First-principles data

At the r²SCAN level, CdAl2O4 (space group P21/m) (+2% biaxial strain in the (001) plane) shows a calculated band gap of 3.12 eV.
At the SCAN level, CaSrCsO₆I (space group R3) shows a calculated band gap of 3.22 eV.
According to HSE06+D3(BJ), C₂H₉N₄O₄As (space group Cc) (at 1 GPa) has a calculated band gap of 6.42 eV.
At the HSE06 level, Pb₂Cd₅S₆Se (space group R3m) shows a calculated band gap of 1.74 eV.
As measured, unstrained Ca3SiO (Imma) has a band gap of 0.87 eV (powder, diffuse reflectance). At the SOGGA level, Ca₃SiO (space group Imma) (+1% [010] uniaxial strain, lateral dimensions fixed) shows a calculated band gap of 0.00 eV.
According to r2SCAN-L, VPd3 (space group Pm-3m) (-0.5% biaxial strain in the (001) plane) has a calculated band gap of 0.00 eV.
At the r²SCAN level, InPd₃NiGd (space group R3m) shows a calculated band gap of 0.00 eV.
At the HSE12 level, Ni₂In₂Co (space group I4mm) shows a calculated band gap of 0.00 eV.
According to evGW0@PBEsol, Hf₂Al₂BaO₈ (space group P-3) has a calculated band gap of 6.33 eV.
At the optB88-vdW level, Sn₆H₁₈F₂N₂Pd (space group C2/m) (at 1.5 GPa) shows a calculated band gap of 1.93 eV.
Experiment gives MgTiO3 (geikielite, R-3) a band gap of 3.7 eV. According to HSE06, magnesium titanate (space group Cmcm) has a calculated band gap of 3.47 eV.
At the PBEsol level, ordered Hg₀.₅Zn₀.₅Te (space group P6₃mc) shows a calculated band gap of 0.00 eV.